## orthorhombic Ta2CuO6 (#71)
r2SCAN+U results
D_calc: 8.13 g/cm³
signed distance to the hull of all other phases (positive above): 18 meV/atom

## corundum-type Nb2Co4O9
r2SCAN+U results
cell volume per atom: 11 Å³ per atom
experiment: volume = 10.93 Å³/atom (297 K, diffraction)

## orthorhombic CdK2GeO4 (#29)
r2SCAN+rVV10 results
magnetization M: 0.0 μ_B/atom

## triclinic Bi4Pb5Ge2Te13 (#2)
DFT-HSE06 results
calculated Eg (direct): 1.00 eV

## MoO3 (P63/m)
r2SCAN+U results
E_f: -1.9 eV per atom
experiment: MoO3 (Pnma): formation enthalpy = -745.3 kJ/mol (298 K, Kubaschewski thermochemical tables)

## Ti5Pt3 (P63/mcm), (10-12) surface
DFT-PBEsol results
γ_surf: 2.0 J m-2

## orthorhombic Al3Pd5 (#55)
DFT-r2SCAN results
D_calc: 8.91 g/cm³
signed distance to the hull of all other phases (positive above): 0 meV/atom
cohesive energy per atom: 4.76 eV per atom
density of states at the Fermi level: 0.35 per eV per atom
experiment: density = 9.073 g/cm³ (X-ray)

## Ta2Nb2Re3 (I4/mmm), (217) surface
DFT-PBEsol results
γ_surf: 3.5 J m-2

## (111) cubic TiMn2Ge surface (#225)
DFT-r2SCAN results
γ_surf: 1.8 J m-2

## DyLuO2S (P3m1), temperature: 300
Boltzmann equation in r2SCAN results
Tr(κL)/3 at 300 K from DFT (r2SCAN) and the Boltzmann transport equation: 14.69 W/(m K)
r2SCAN phonon thermal conductivity κph in the direction of poorest heat conduction at 300 K: 11.1 W/(m K)
lattice thermal conductivity anisotropy ratio κ_max/κ_min at 300 K (BTE, r2SCAN): 1.49
mean ratio of phonon line width to phonon frequency at 300 K (DFT-BTE, r2SCAN): 1.10 %
relative coherence contribution to the lattice thermal conductivity at 300 K (BTE, r2SCAN): 1.00 %

## cubic GaPt2 (#225)
DFT-r2SCAN results
cell volume per atom: 16 Å³ per atom
experiment: GaPt2 (Pmma): volume = 14.74 Å³/atom (diffraction)

## Ag3PbGe2Si2P6 (Fmm2)
DFT-r2SCAN results
modulus of rigidity: 38 GPa
Young's modulus: 97 GPa

## Zn2MnO3 (Cmc21)
HSE06+D3 results
calculated band-gap energy: 2.0 eV

## orthorhombic ZnGeN2, temperature: 300
DFT-r2SCAN results
c-axis κ_lat at 300 K from first-principles Boltzmann transport (r²SCAN): 68.74 W/(m K)

## orthorhombic ZnK2SiS4 (#70)
DFT-HSE06 results
magnetization M: 0.0 μ_B/atom

## monoclinic Pa4Cu2O11 (#15)
r2SCAN+U results
D_calc: 7.51 g/cm³
signed distance to the hull of all other phases (positive above): 59 meV/atom